r²SCAN+rVV10 predicts that Cu2CrS4 (I-42m) (at 8 GPa) has an average volume per atom of 16.6 Å³ per atom.
r2SCAN predicts that ilmenite NiTiO₃ (R3̄, rhombohedral) (uniaxial strain ε = -0.5% along [0001]) (remark: not the ground state) has a largest atomic spin magnetic moment of 1.655 μB, a strain energy of 0.181 meV atom⁻¹ and a uniaxial stress (tension positive) of -1.148 GPa. Experimentally, unstrained NiTiO3 (R-3) has an ordered moment of 2.25 μB (powder, for Ni, neutron diffraction).
r2SCAN gives WRuN (P2/m) an average volume per atom of 11.5 Å³ per atom.
r²SCAN+rVV10 gives cristobalite-type AlPO4 (I-4) (-2% biaxial strain in the (001) plane) a calculated E_g^dir of 6.586 eV.
PBEsol predicts that InAsO₂ (R3̄m, rhombohedral) (at the lattice parameters of InScO₂) (remark: without LO-TO splitting) has a highest Γ-point phonon frequency of 546 1/cm.
LDA predicts that BaPt₂Cd (R3̄m, rhombohedral) has an average volume per atom of 24.6 Å³ per atom.
LDA gives Cu₅Ge (Cmmm, orthorhombic) a D(E) averaged from about 0.2 eV below to about 0.2 eV above E_F of 0.307 states/eV per atom.
PET-OMAD-S+D3(BJ) (machine-learned potential) predicts that AlS (P6₃/mmc, hexagonal) (pressurized to 1.5 GPa) (remark: without LO-TO splitting) has a highest Γ-point phonon frequency of 518 1/cm.
rVV10 predicts that NaAcSbH (P6̄m2, hexagonal) (uniaxial strain ε = +2% along [0001]) (remark: without LO-TO splitting) has a highest Γ-point phonon frequency of 761 1/cm.
r²SCAN+D3(BJ) gives ZrTiAg (I4mm) a formation energy from the elements of -0.06 eV atom⁻¹.
HSE06 gives Nb₄Cu (Fmmm, orthorhombic) an average volume per atom of 16.7 Å³ per atom.
HSE06 predicts that Ag2CdSiS4 (Pmn21) (-0.8% biaxial strain in the (010) plane) has a lattice parameter a of 7.634 Å, a lattice parameter b of 7.142 Å, a cell length c of 6.559 Å, a density ρ of 4.500 g cm⁻³, an average nearest-neighbor distance ⟨d_NN⟩ of 2.282 Å and a d_min(Ag–first shell) of 2.542 Å. As measured, Ag2CdSiS4 (Pmn21) has a = 7.957 Å (single crystal, 294 K, single-crystal X-ray diffraction, on the paper's own axes).
PET-OMat-S (machine-learned potential) predicts that Ti₅Mo₃ (Pmm2, orthorhombic) has a formation energy from the elements of -0.05 eV atom⁻¹.
WC gives BaMg₂O₃ (Immm, orthorhombic) (pressurized to 8 GPa) an average volume per atom of 12.5 Å³ per atom.
PBEsol gives CuCoP (F4̄3m, cubic) a K_0 of 190 GPa.
HSE06 gives idealized high-cristobalite GaPO₄ a calculated E_g^dir of 6.453 eV. Experiment gives GaPO4 (P3121) a band gap of 7.1 eV.
r²SCAN+D4 predicts that B₂NP (P4̄m2, tetragonal) (uniaxial strain ε = -2% along [001]) has a strain energy of 5.358 meV atom⁻¹ and a uniaxial stress (tension positive) of -9.624 GPa.
r2SCAN gives LiKAl2S4 (I-4) an average volume per atom of 22.6 Å³ per atom.
PET-OMat-S (machine-learned potential) gives CaLa₂Ru (R3̄m, rhombohedral) a K_0 of 21 GPa.
PBEsol predicts that W₂MoPt (P4/mmm, tetragonal) has a Debye temperature from elastic wave velocities of 361.4 K.
EAM (force field) predicts that Ta2W3 (R-3m) (remark: without LO-TO splitting) has a highest Γ-point phonon frequency of 190 1/cm.
revTPSS predicts that NaLuPo₂ (R3̄m, rhombohedral) has an electron effective mass of 0.42 m0.
PBEsol predicts that SrCaNBr (P-3m1) (remark: without LO-TO splitting) has a highest Γ-point phonon frequency of 464 1/cm.
HSE06 gives MoSiSb (I4mm, tetragonal) a D(E) averaged from about 0.2 eV below to about 0.2 eV above E_F of 0.396 states/eV per atom and a mean carrier speed at the Fermi energy of 7.459 10⁵ m/s.
SevenNet-l3i5 (machine-learned potential) gives Ba₂Co₃IrCu₂ (Pm, monoclinic) an average volume per atom of 20.5 Å³ per atom.
r2SCAN gives TaWMo2 (C2/m) an average volume per atom of 16.2 Å³ per atom.
r2SCAN predicts that KNaTiF₆ (P312, trigonal) (+3% equibiaxial strain in (101̄0), other strain components zero) has a static dielectric constant κ of 5.7.
MS-PBEl gives ZnCoB (P4/nmm, tetragonal) a D(E) averaged from about 0.2 eV below to about 0.2 eV above E_F of 0.218 states/eV per atom.
PBEsol predicts that Hf₂MnAu (P4/mmm, tetragonal) has a calculated bandgap energy of 0.00 eV.
LDA gives SeOCl₂ (P2₁/m, monoclinic) (remark: doubtful: it relaxed to a cell whose proportions differ from the given one's by over 8%; without LO-TO splitting) a highest Γ-point phonon frequency of 922 1/cm.
r2SCAN predicts that Ti₄CN₃ (P3̄m1, trigonal) has an e-ph resistivity at room temperature (I ∥ ab) of 41.12 μΩ-cm, a phonon resistivity ρ_ph parallel to c at room temperature of 16.92 μΩ-cm, an electron-phonon coupling constant λ of 0.551 and a mean free path of electrons at room temperature of 4.886 nm.
HSE06 gives Ba2SiS4 (Ama2) (remark: without LO-TO splitting) a highest Γ-point phonon frequency of 533 1/cm.